- orthorhombic Fe₇C₃ [Pnma]: vdW-DF-cx Fe spin moment 1.80 μB
- Cr₂O₃ [R3̄c]: LDA cell parameter a 4.720 angstrom, lattice parameter c 13.778 angstrom [experiment: a = 4.961, c = 13.599 Å]
- CsSmGeSe₄ [P2₁2₁2₁]: PBE+D3 V/N 30.9 Å^3/atom [experiment: volume 31.04 Å³/atom (298 K, diffraction)]
- Ni₃₁Si₁₂ [P321]: HSEsol orientation-averaged shear modulus G 73.7 GPa, isotropic Young's modulus 200 GPa, ν (polycrystalline) 0.359, elastic stiffness c11 348 GPa, elastic stiffness c12 196 GPa, elastic stiffness c13 179 GPa [experiment: Ni31Si12 (P321): Young's modulus 177 GPa (average in polycrystalline thin film)]
- wurtz-kesterite Li₂ZnSnSe₄: r2SCAN+rVV10 atomization energy per atom 3.33 eV per atom
- paraelectric SbSI: r2SCAN+rVV10 elastic stiffness c33 33.7 GPa, elastic stiffness c44 22.3 GPa, elastic stiffness c66 9.2 GPa
- GdPd [Cmcm]: revPBE+D3 V/N 21.7 Å^3/atom [experiment: volume 22.41 Å³/atom (diffraction)]
- MgAgAs-type ErPdSb: vdW-DF2 enthalpy of formation -0.99 eV per atom
- NaH₃Se₂O₆ [P2₁/c]: AM05 cell parameter a 5.867 angstrom, unit cell dimension b 5.036 angstrom, lattice parameter c 11.664 angstrom, β angle 117.40 °
- Sr₂CaWO₆ [P2₁/c]: rev-vdW-DF2 enthalpy of formation -3.01 eV per atom
- UB₄ [P4/mbm]: PBE0 enthalpy of formation -0.68 eV per atom [experiment: formation enthalpy -245.7 kJ/mol (298 K)]
- Ba₄Ag₃Ge₂₀ [Pm3̄n]: PBE+D3 cell parameter a 10.860 angstrom [experiment: a = 10.84 Å (diffraction)]